First-principles data

## Mn4FeNi5 (C2/m), (110) surface, 7.7 Å film
HSE06 results
density of states within about 0.2 eV of the Fermi level: 0.144 states/eV per atom
spin polarisation near the Fermi level: 61.98 %
largest spin moment on one atom: 4.204 μB

## tetragonal BaMgBiF (P4/nmm, tetragonal)
HSE06 results
lattice constant a: 4.655 Å
lattice constant c: 9.971 Å
density: 5.989 g/cm³
mean distance to the nearest neighbour: 2.819 Å
shortest distance between two atoms: 2.693 Å
observed: a = 4.636, c = 9.86 Å (LaOAgS-type (1111) tetragonal, 293 K, powder XRD)

## trigonal ZnHfN₂(11-20) slab (P3m1, trigonal), 8.1 Å thick film
HSE06 results
computed band gap: 3.04 eV

## monoclinic ordered GaP₀.₅Sb₀.₅(010) slab (C2/m, monoclinic), 5.5 Å thick film
PBEsol results
work function: 4.19 eV